Calculations on a Sb atom occupying a Nb lattice site (5-fold site) in barium niobium oxide BaNb4O6 in Cmmm (sublattice concentration 1/12) with r2SCAN yield a unit cell dimension a of 5.979 Å, a cell parameter along the b axis of 5.968 Å, a c-axis length of 8.285 Å, a mean dopant–neighbour distance over the 5 closest atoms of 2.211 Å and a lattice volume change on a per-atom basis of 2.379 %.
With HSE06, we obtain for the yttrium vanadium oxide Y2VO5 in C2/c a unit cell dimension a of 15.04 Å, a cell parameter along the b axis of 6.851 Å, a c-axis length of 10.30 Å and a β angle of the conventional unit cell of 121.8 degrees.
Calculations on a Ti atom occupying a Hf lattice site (next to 2 S and 4 Se) in a sheet of Zr3Hf2S7Se3 (sublattice concentration 1/4) with HSE06 yield a unit cell dimension a of 3.685 Å, a cell parameter along the b axis of 31.84 Å, a thickness excluding van der Waals radii of 3.275 Å, a mean dopant–neighbour distance over the 6 closest atoms of 2.533 Å and a per-atom area change ΔA/A0 of -1.103 %.
Calculations on Be2Ge2PSbAs2 in P1 with r2SCAN yield a unit cell dimension a of 6.685 Å, a cell parameter along the b axis of 6.692 Å, a c-axis length of 7.757 Å, a ρ_calc of 4.714 g cm⁻³, an average distance from each atom to its closest neighbor of 2.277 Å and a mean nearest-neighbour (NN) distance of germanium for a coordination number of 4 of 2.471 Å.
With r2SCAN+rVV10, we obtain for the tungsten molybdenum oxide WMoO6 in Pm a unit cell dimension a of 3.832 Å, a cell parameter along the b axis of 3.721 Å, a c-axis length of 7.078 Å, a ρ_calc of 6.366 g cm⁻³, an average distance from each atom to its closest neighbor of 1.776 Å and a β angle of the conventional unit cell of 103.8 degrees.
With r2SCAN, we obtain for an Ag atom occupying a Rh lattice site in ScRh2Ni intermetallic in P4/mmm (sublattice concentration 1/16) a unit cell dimension a of 3.916 Å, a c-axis length of 3.686 Å, a mean dopant–neighbour distance over the 12 closest atoms of 2.757 Å and a lattice volume change on a per-atom basis of 0.794 %.
Calculations on Co substituting for Zn in Hf4ZnN3 in P63/mmc (1 in 6) with r2SCAN yield a unit cell dimension a of 3.203 Å, a c-axis length of 24.16 Å, a mean dopant–neighbour distance over the 12 closest atoms of 2.988 Å and a lattice volume change on a per-atom basis of -0.802 %.
Calculations on BiSeI in P21/m with r2SCAN+D3(BJ) yield a unit cell dimension a of 6.813 Å, a cell parameter along the b axis of 4.224 Å and a c-axis length of 7.525 Å.
Calculations on a Br atom occupying a Se lattice site (next to 2 Ta and 1 Zr) in zirconium tantalum selenide Zr2TaSe6 in P-1 (sublattice concentration 1/24) with r2SCAN+D3(BJ) yield a unit cell dimension a of 3.674 Å, a cell parameter along the b axis of 7.683 Å, a c-axis length of 8.445 Å, a mean dopant–neighbour distance over the 3 closest atoms of 2.870 Å and a lattice volume change on a per-atom basis of 0.456 %.
Calculations on a Zn atom occupying an Al lattice site (site 3 of 3) in Al3Ga2BAs6 in Cm (sublattice concentration 1/18) with r2SCAN yield a unit cell dimension a of 20.32 Å, a cell parameter along the b axis of 3.890 Å, a c-axis length of 6.816 Å, a mean dopant–neighbour distance over the 4 closest atoms of 2.461 Å and a lattice volume change on a per-atom basis of -0.167 %.
With r2SCAN, we obtain for a Mg atom occupying a Ge lattice site in niobium germanide NbGe2 in P3212 (sublattice concentration 1/18) a unit cell dimension a of 4.984 Å, a c-axis length of 6.816 Å, a mean dopant–neighbour distance over the 10 closest atoms of 2.830 Å and a lattice volume change on a per-atom basis of 0.766 %.
Calculations on PtN2 in Pa-3 with r2SCAN yield a unit cell dimension a of 4.820 Å. When it is measured, a = 4.804 Å (synchrotron X-ray diffraction).